First-principles data

Formula, Symmetry, System, lab value, Theory, Remark, Result
ScSb3S6, "P21/m, #11", -, -, HSE06+D3(BJ), -, theoretical max. energy gap near EF 1.263 eV; theoretical HOMO-LUMO gap 1.263 eV
InGa6P3As4, P1, "neutral As vacancy (site 1 of 4), 28-atom cell", -, r2SCAN+D3(BJ), -, theoretical max. energy gap near EF 0.282 eV; theoretical HOMO-LUMO gap 0.000 eV
SnIn2CaO6, "R3, #146", "neutral H_i, 30-atom supercell", -, LDA, -, theoretical max. energy gap near EF 1.422 eV; theoretical HOMO-LUMO gap 0.000 eV
CuCo3Mg2O8, "R3m, #160", "Rh_Co, 1 out of 6", -, r2SCAN+rVV10, -, theoretical max. energy gap near EF 0.667 eV; theoretical HOMO-LUMO gap 0.023 eV
SnAg2RaS4, "I222, #23", -, -, OFR2, -, theoretical max. energy gap near EF 0.679 eV; theoretical HOMO-LUMO gap 0.679 eV
AlF3, "Pm-3m, #221", -, AlF3 (R-3c): band gap 11.0 eV (approximate value), HISS, -, theoretical max. energy gap near EF 11.44 eV; theoretical HOMO-LUMO gap 11.44 eV
ordered AlP0.875As0.125, "Amm2, #38", "Hg_Al (site 6 of 6), 1 out of 16", -, HSE, -, theoretical max. energy gap near EF 1.525 eV; theoretical HOMO-LUMO gap 0.000 eV; highest spin moment of any atom 0.136 Bohr magnetons
Bi2Co2TaSc, "Pmn21, #31", "Ti_Sc, 1 out of 4", -, HSE, -, theoretical max. energy gap near EF 1.038 eV; theoretical HOMO-LUMO gap 0.000 eV
LaTiNO2, I212121, -, -, WC, -, theoretical max. energy gap near EF 1.257 eV; theoretical HOMO-LUMO gap 1.257 eV
orthorhombic GeS, -, -, "band gap 1.59 eV (single crystal, room-temperature absorption)", DD-RSH-CAM, -, theoretical max. energy gap near EF 1.839 eV; theoretical HOMO-LUMO gap 1.839 eV
AlScMgO4, "Imma, #74", "neutral F_i, 28-atom supercell", -, HSE06+SOC, -, theoretical max. energy gap near EF 3.338 eV; theoretical HOMO-LUMO gap 3.338 eV; net spin magnetization integrated over the cell 1 Bohr magnetons; highest spin moment of any atom 0.459 Bohr magnetons; maximum absolute m_orb over all atomic sites 0.001 Bohr magnetons
BaLi2CsBr5, "P4/mmm, #123", "S_Br (6-fold site), 1 out of 20", -, HSE, "doubtful: the run may have ended in a false, metastable or unconverged electronic or spin state", theoretical max. energy gap near EF 3.950 eV; theoretical HOMO-LUMO gap 0.000 eV